Simulation summary

cubic Sc4O in Pm-3m, no. 221
functional: DFT-PBEsol
calculated band gap: 0.0 eV

cubic Ba3NF3 in Pm-3m, no. 221
functional: vdW-DF3-opt2
calculated band gap: 0.5 eV

rock-salt NaBr in Fm-3m, no. 225
functional: GW (G₀W₀@PBEsol)
calculated band gap: 6.7 eV
measured: band gap = 7.1 eV

MgZn2S2Se in P3m1, on the lattice of CdZn2S2Se
functional: hybrid DFT (HSE06)
calculated band gap: 2.7 eV

orthorhombic CSe in Pnma, no. 62
functional: HSE06+D3
calculated band gap: 4.2 eV

monoclinic Sn2STe in C2/m, no. 12, using the Ge2STe cell parameters
functional: hybrid DFT (HSE06)
calculated band gap: 0.0 eV

tetragonal MgGeP2 in I-42d, no. 122, +2% (100) biaxial strain
functional: DFT-PBEsol
calculated band gap: 1.3 eV
measured: unstrained MgGeP2 (sphalerite, F-43m): band gap = 2.0 eV

orthorhombic TiSiO4 in Cmmm, no. 65
functional: evGW0@r2SCAN
calculated band gap: 3.3 eV

orthorhombic CaSnO3
functional: r2SCAN+D3(BJ)
calculated band gap: 3.3 eV
measured: band gap = 4.4 eV (powder, diffuse reflectance)

orthorhombic Hf3AlN2 in Immm, no. 71
functional: HISS+SOC
calculated band gap: 0.0 eV

LuGaO3 in Imma, on the lattice of LuAlO3
functional: DD-PBE0
calculated band gap: 6.7 eV

trigonal Sc2CF2 in P-3m1, no. 164
functional: hybrid DFT (HSE06)
calculated band gap: 1.9 eV

cubic AgCu in Pm-3m, no. 221, using the PdCu cell parameters
functional: AM05+SOC
calculated band gap: 0.0 eV

HfSnSe2Te2 in C2/m, +2% biaxial strain in the (100) plane
functional: r2SCAN+D3(BJ)
calculated band gap: 0.0 eV

AcCuF6 in C2/m, at 2.5 GPa
functional: hybrid DFT (HSE06)
calculated band gap: 4.0 eV

orthorhombic TiZrNi2 in Amm2, no. 38
functional: HSEsol+SOC
calculated band gap: 0.0 eV

Ca6S5Se in C2/m, -2% uniaxial strain along [100]
functional: vdW-DF3-opt2
calculated band gap: 2.1 eV

Hf2Zr2S3Se5 in P3m1, -1.5% biaxial strain in the (0001) plane
functional: rVV10
remark: doubtful: the gap is so narrow that the bands may be crossed or inverted
calculated band gap: 0.1 eV

Y2GaTe in R-3m
functional: DFT (r2SCAN)
calculated band gap: 0.0 eV

trigonal RbK2Br3 in P-3m1, no. 164
functional: r2SCANh
calculated band gap: 5.5 eV

monoclinic Ca2SnGeSe4 in P2/m, no. 10, -0.75% (001) biaxial strain
functional: hybrid DFT (HSE06)
calculated band gap: 1.5 eV

rhombohedral SrY2P in R-3m, no. 166, using the CaY2P cell parameters
functional: TPSS
calculated band gap: 0.0 eV

tetragonal RaAuSeF in P4/nmm, no. 129, -0.5% (110) biaxial strain
functional: mTASK
calculated band gap: 1.2 eV

tetragonal Ga4Al2P3As3 in P-4m2, no. 115, +3% strain applied along the [100] axis
functional: DD-RSH-CAM
calculated band gap: 1.8 eV